Simulation summary

- PbZrNAs (space group P3m1, #156), at 4 GPa: DFT (r2SCAN) density of states within about 0.2 eV of the Fermi level 0.369 states/eV per atom, mean Fermi velocity 7.767 10⁵ m/s
- MoO₃ (molybdenum oxide) (space group Cmcm, #63): r2SCAN+rVV10 volume 12.3 Å³ per atom [observed: MoO3 (Pnma): volume 12.69 Å³/atom (diffraction)]
- Hf2TiN3 (space group P-3m1), +1.5% biaxial strain in the (0001) plane: PET-OMAD-S (machine-learned potential) energy relative to the unstrained cell 5.546 meV/atom, mean in-plane stress, positive in tension 5.524 GPa
- ordered Ga₀.₅Al₀.₅P₀.₅As₀.₅ (space group R3m, #160), +1% biaxial strain in the (11-20) plane: DFT (PBEsol) theoretical smallest direct gap 1.121 eV